Simulation summary

HgCdMgTe3 (No. 20) by SG4 -> harmonic mean of the directional hole effective masses 0.175 mₑ, shear modulus (VRH average) 12.54 GPa, Hill Young's modulus EH 34.00 GPa, Hill-averaged Poisson ratio 0.356, polycrystalline P-wave velocity 3.093 km s⁻¹
ScNi3B2 (P6/mmm) by GGA-PBEsol -> volume 10.2 Å^3/atom
Al2InZr (No. 123) by vdW-DF2 -> mean density of states in a window of roughly ±0.2 eV centred on EF 0.563 states/eV per atom, shear modulus (VRH average) 27.21 GPa, Hill Young's modulus EH 72.53 GPa, elastic stiffness coefficient c11 97.76 GPa, elastic stiffness coefficient c12 74.56 GPa, elastic stiffness coefficient c13 46.22 GPa
ZnCrHf2 (No. 123) by r²SCAN -> density ρ 11.45 g/cm3, average nearest-neighbor distance 2.786 Å, lattice parameter a 3.259 Å, c lattice constant 6.480 Å, mean bond length between the Hf site and its 14 nearest neighbours 3.004 Å
pyrite PtN2, ε_biax = -0.5% in the (111) plane by LDA -> calculated minimum direct energy gap 1.891 eV
CoTi2 (No. 139) by optB88-vdW+SOC -> calculated bandgap 0.00 eV; vs measured: CoTi2 (Fd-3m): band gap = 0 eV (a metal, no gap)
GaCrBr2F (No. 123), AFM, alternating (110) planes by HSE -> magnetic moment per atom 0.00 Bohr magnetons per atom
Ta5Mo3N8 (Amm2) by MACE-MPA-0 (machine-learned potential) -> volume 10.7 Å^3/atom
PbNiH6 (No. 166) by TPSSh -> calculated bandgap 3.12 eV
beta-Ta2N, -2.4% [1-100] uniaxial strain by LDA -> mean density of states in a window of roughly ±0.2 eV centred on EF 0.360 states/eV per atom
Sr2MgNbO6 (C2/m), +3% biaxial strain in the (001) plane by v2-sregTM -> mean density of states in a window of roughly ±0.2 eV centred on EF 0.650 states/eV per atom
C10H16N4O4 (No. 14) by r2SCAN+D3(BJ) -> lowest zone-centre optic mode frequency (negative when imaginary) 22.68 cm^-1
La2SeO5 (Aem2) by rVV10 -> volume 17.0 Å^3/atom
V2Se5 (No. 59) by HSE06+D3 -> calculated bandgap 1.00 eV
CuFe2Ca2 (No. 71) by r²SCAN (remark: not the ground state) -> magnetic moment per atom 0.99 Bohr magnetons per atom
B19 AuTi, +0.75% [010] uniaxial strain by r²SCAN -> mean density of states in a window of roughly ±0.2 eV centred on EF 0.763 states/eV per atom, mean carrier speed at the Fermi energy 3.604 10⁵ m/s, spin polarization near the Fermi level 3.28 %, maximum site-projected spin moment 0.900 μB, E(ε) − E(0) 0.238 meV per atom, uniaxial stress σ (positive in tension) 0.734 GPa; vs measured: AuTi (Pmma): ordered moment = 0.15 μB (for Ti, at 2 K, by neutron diffraction, on a polycrystal)
Au2Ni7 (No. 162) by r²SCAN -> mean density of states in a window of roughly ±0.2 eV centred on EF 1.394 states/eV per atom, spin polarization near the Fermi level -79.12 %, maximum site-projected spin moment 0.780 μB
Zr3InN2 (P63/mmc) by PET-OMAD-S (machine-learned potential) -> incompressibility 152 GPa
PI5 (P4/nmm) by r2SCAN+D3(BJ) -> lattice parameter a 8.328 Å, c lattice constant 6.915 Å, density ρ 4.609 g/cm3, average nearest-neighbor distance 2.597 Å, shortest I–neighbor distance in the first coordination shell 2.423 Å, maximum first-shell bond length around iodine 2.684 Å
Pd3NiCo4 (No. 166) by GGA-PBEsol -> ΔEf 0.10 eV atom⁻¹
InPd (No. 191) by SCAN+rVV10 -> mean density of states in a window of roughly ±0.2 eV centred on EF 0.372 states/eV per atom, energy per atom referenced to the CsCl-type structure 17.47 meV per atom
WC (No. 194) by WC -> calculated bandgap 0.00 eV; vs measured: WC (P-6m2): band gap = 0 eV (a metal, no gap)
NaSbO2 (No. 15) by r²SCAN -> calculated bandgap 1.63 eV
Mg2SSe (No. 141) by PBEsol+SOC -> calculated bandgap 2.13 eV
SnIn2Cu4 (No. 166), under an applied pressure of 6 GPa by TASK -> mean density of states in a window of roughly ±0.2 eV centred on EF 0.301 states/eV per atom
RhCr (No. 51) by WC -> mean density of states in a window of roughly ±0.2 eV centred on EF 1.021 states/eV per atom, mean carrier speed at the Fermi energy 3.452 10⁵ m/s
Al2Cu3Ir2Nb (No. 156) by HSE (remark: doubtful: it includes the strain energy of another functional's geometry) -> ΔEf -0.35 eV atom⁻¹
PtCaN (No. 131) by LAK -> ΔEf -0.88 eV atom⁻¹
Mo2Ba2NO5 (No. 123) by PBEsol+DMFT -> max. long-lived d moment (PM state) 0.280 μB, largest instantaneous d-shell magnetic moment 1.696 μB, mass enhancement m*/m 1.301
InTi2ScN (No. 123) by PET-OMat-S (machine-learned potential) -> volume 15.8 Å^3/atom
Al2TeSe (No. 187) by evGW0@r2SCAN -> calculated bandgap 2.11 eV
GaB4AsSb4 (No. 8), ε_biax = -2.4% in the (001) plane by optB88-vdW -> calculated bandgap 0.00 eV